At the GGA-PBEsol level, the Co-Ni-Ag compound Co₂NiAg in P3m1 (uniaxial ε_[0001] = +1%, ε_⊥ = 0) shows a density of electronic states g(E) within roughly 0.2 eV on either side of the Fermi level of 1.078 states/eV per atom, a spin polarization ratio near the Fermi energy of -69.62 %, a maximum local spin moment of 1.687 μ_B, an E_strained − E_unstrained of 1.060 meV atom⁻¹ and a σ_uniaxial (tensile > 0) of 2.855 GPa.
According to RPBE, double perovskite Ba2FeMoO6 in Fm-3m has a density of electronic states g(E) within roughly 0.2 eV on either side of the Fermi level of 0.220 states/eV per atom, a spin polarization ratio near the Fermi energy of -100 % and a maximum local spin moment of 3.585 μ_B. Experimentally, Ba2FeMoO6 (Fm-3m) has an ordered moment of 4.1 μB (for Fe, give or take 0.1, at 10 K, by neutron diffraction, on a powder).